Simulation summary

DFT-r2SCAN gives LuIr<sub>4</sub>B<sub>4</sub> [#137] a total magnetic moment per atom of 0.0 Bohr magnetons per atom. r2SCAN+rVV10 gives a (0001)-oriented Mo<sub>3</sub>NH<sub>3</sub> surface [#166] a surface energy σ of 0.2 J/m2. DFT-r2SCAN predicts that a (0001)-oriented CuScHf<sub>2</sub>N<sub>4</sub> surface [#164] has a surface energy σ of 1.4 J/m2. DFT-HSE06 predicts that RbF·H<sub>2</sub>O [#8] has a calculated smallest direct band-gap energy E<sub>g</sub>,dir of 7.51 eV. DFT-HSE06 predicts that Pr<sub>2</sub>ThS<sub>5</sub> [#62] (remark: 4f levels left out) has a calculated bandgap energy of 2.2 eV. RPA, on RPBE's structures predicts that a (001)-oriented CuPd<sub>2</sub>WTe<sub>4</sub> surface [#111] (sites: 2) (remark: relaxed again to a volume 12% larger than its try's) has a RPA adsorption energy of CO of -0.36 eV. an optimally tuned hybrid with spin-orbit coupling predicts that HgF<sub>2</sub> [#136] has a calculated bandgap energy of 4.2 eV. DFT-r2SCAN gives CuUVO6 [P21/c] a total magnetic moment per atom of 0.0 Bohr magnetons per atom. the study of adsorption in HSE06 (starting from r2SCAN's structures) predicts that a (001)-oriented HfTa<sub>2</sub>Au surface [#129] has an adsorption energy E<sub>ads</sub> of CO calculated with the HSE06 hybrid functional of -0.70 eV. DFT-r2SCAN predicts that WGeSi [#129] has a bulk modulus B of 200 GPa. DFT-HSE06 predicts that RbY<sub>2</sub>Ti<sub>2</sub>TaO<sub>10</sub> [#14] has a calculated smallest direct band-gap energy E<sub>g</sub>,dir of 4.72 eV. r2SCAN+U gives inverse spinel NiFe<sub>2</sub>O<sub>4</sub> [#91] an O₂ evolution overvoltage of 0.87 V, a reaction free energy of the OH* → O* step of 2.10 eV and a ΔG_OH* of 1.50 eV. RPBE gives a (001)-oriented VTe<sub>2</sub> surface [#12] an E<sub>ad</sub> of H using RPBE of 0.56 eV. DFT-r2SCAN predicts that Hf<sub>7</sub>Ta<sub>5</sub>N<sub>18</sub> [#143] has a volume per atom of 12 Å^3/atom. DFT-r2SCAN predicts that Nb<sub>7</sub>Mo<sub>2</sub>C<sub>8</sub> [#12] has a total magnetic moment per atom of 0.0 Bohr magnetons per atom. DFT-r2SCAN predicts that a (101)-oriented FeAl surface [#123] (slab: large) has a F adsorption energy (r2SCAN) of -1.12 eV. DFT-r2SCAN gives a (001)-oriented Ba<sub>4</sub>Sc<sub>3</sub>O<sub>8</sub> surface [#139] a VBM depth below vacuum of 2.6 eV. DFT-r2SCAN gives Cs11Sb3O13 [P-1] a ΔE<sub>f</sub> of -1.6 eV atom⁻¹. r2SCAN+rVV10 predicts that a (301)-oriented orthorhombic SnS surface [#62] has a surface energy σ of 0.3 J/m2. r2SCAN+rVV10 predicts that TaS [#11] has a ΔE<sub>f</sub> of -0.8 eV atom⁻¹. DFT-HSE06 gives CaBi<sub>2</sub>O<sub>6</sub> [#150] a calculated smallest direct band-gap energy E<sub>g</sub>,dir of 1.99 eV. DFT-r2SCAN predicts that SrRuSn4 [I4/mcm] has a D<sub>calc</sub> of 6.86 g/cc, a decomposition energy (negative if stable) of 80 meV/atom, a cohesive energy of 3.79 eV atom⁻¹ and a DOS(E<sub>F</sub>) of 0.34 per eV per atom. DFT-HSE06 gives Y2Zn3N4 [P21/m] a calculated bandgap energy of 2.6 eV. vdW-DF3-opt2 gives CuSbTe [#12] a total magnetic moment per atom of 0.0 Bohr magnetons per atom. r2SCAN, initial state alone gives CdInO(BO3) [Pnma] (element: In) a mean initial-state In 3d5/2 core-level binding energy of 441.14 eV and a range of initial-state In 3d5/2 binding energies across sites of 0.00 eV. DFT-PBEsol gives KNbO<sub>3</sub> [#15] a volume per atom of 18 Å^3/atom. Experiment gives KNbO3 (P4mm) a volume of 12.98 Å³/atom (diffraction). the study of doping limits (r2SCAN, against HSE06's band edges) gives TiSi<sub>8</sub>N<sub>12</sub> [#6] a p-type doping limit relative to the valence band maximum of 0.04 eV. DFT-r2SCAN gives MgPt<sub>4</sub>Zn<sub>11</sub> [#123] a ΔE<sub>f</sub> of -0.5 eV atom⁻¹. DFT-r2SCAN predicts that Mg<sub>4</sub>TiO<sub>5</sub> [#139] has a maximum on-site magnetic moment of 1.06 Bohr magnetons, a μ_0M_s of 0.00 T, a modulus of the electron spin polarization P(E<sub>F</sub>) of 0.00 % and an energetic preference for ferromagnetism over the lowest-lying alternative ordering of -124 meV per magnetic atom. the RPA on parting layers (on PBEsol's orbitals, with r2SCAN+D4's spacing and relaxation) predicts that Bi<sub>3</sub>SCl<sub>7</sub> [#156] has an E<sub>exf</sub> (RPA) of 9.9 meV/Å^2. r2SCAN+rVV10 gives Ca<sub>2</sub>N [#166] a γ (most stable face and termination) of 0.56 J/m2 and a work function Φ for the most stable facet and termination of 3.56 eV. r2SCAN+rVV10 predicts that a (100)-oriented LiLa<sub>3</sub>SnTe<sub>3</sub> surface [#221] has a surface energy σ of 0.6 J/m2.